Computed values

[r2SCAN] MgZnTe2 (P-4m2) (remark: without LO-TO splitting): highest Γ-point phonon frequency = 301 1/cm
[PET-OMat-S (machine-learned potential)] YAu2Ge2 (I4/mmm) (remark: without LO-TO splitting): highest Γ-point phonon frequency = 272 1/cm
[MACE-MPA-0 (machine-learned potential)] tetragonal zircon BVO (I41/amd) (remark: without LO-TO splitting): highest Γ-point phonon frequency = 866 1/cm [measured: highest zone-centre phonon 858 cm⁻¹ (Raman)]
[r2SCAN] Pb5SnS2Te4 (Pm) (remark: without LO-TO splitting): highest Γ-point phonon frequency = 179 1/cm
[MACE-MPA-0 (machine-learned potential)] CaAgO2 (P4/mmm) (remark: without LO-TO splitting): highest Γ-point phonon frequency = 574 1/cm
[PET-OMAD-S (machine-learned potential)] BeZn2STe2 (P63mc) (remark: without LO-TO splitting): highest Γ-point phonon frequency = 568 1/cm
[r2SCAN] SrCu4Sb2 (R-3m) (remark: without LO-TO splitting): highest Γ-point phonon frequency = 187 1/cm
[PBEsol] Cd4ZnSTe4 (R3m) (remark: without LO-TO splitting): highest Γ-point phonon frequency = 269 1/cm